Compound & Symmetry & lab value & Theory & Equilibrium volume at room temperature (r2SCAN + phonons) [A^3/atom] \\
\hline
4H-aluminum nitride & P63mc, #186 & - & r2SCAN, at 300 K with vibrations & 10.52 \\
Os5Re4B & P-6m2, #187 & - & r2SCAN, at 300 K with vibrations & 13.59 \\
Bi3CoSr8N3 & P4/mmm, #123 & - & r2SCAN+rVV10, at 300 K with vibrations & 26.98 \\
TiScN2 & R-3m, #166 & - & r2SCAN, at 300 K with vibrations & 10.41 \\
CaSeO4 & I41/a & - & r2SCAN, at 300 K with vibrations & 12.60 \\
SiN2 & Pa-3, #205 & - & r2SCAN, at 300 K with vibrations & 7.37 \\
SnIn2CdSb4 & I-42m, #121 & - & r2SCAN+rVV10, at 300 K with vibrations & 34.73 \\
Rh4As3 & Pnma, #62 & - & r2SCAN, at 300 K with vibrations & 15.63 \\
Ti3NaN4 & R-3m, #166 & - & r2SCAN, at 300 K with vibrations & 10.47 \\
gallium monoxide & Pnnm, #58 & - & r2SCAN+rVV10, at 300 K with vibrations & 14.10 \\
Al2ScYO6 & Pmn21, #31 & - & r2SCAN, at 300 K with vibrations & 9.88 \\
MoLa2O6 & P-3, #147 & MoLa2O6 (I-42m): volume = 14.85 Å³/atom (diffraction) & r2SCAN, at 300 K with vibrations & 12.83 \\
Th3SbAs3 & P213, #198 & - & r2SCAN+rVV10, at 300 K with vibrations & 26.43 \\
CuY3Te5 & Cmcm, #63 & - & r2SCAN, at 300 K with vibrations & 33.30 \\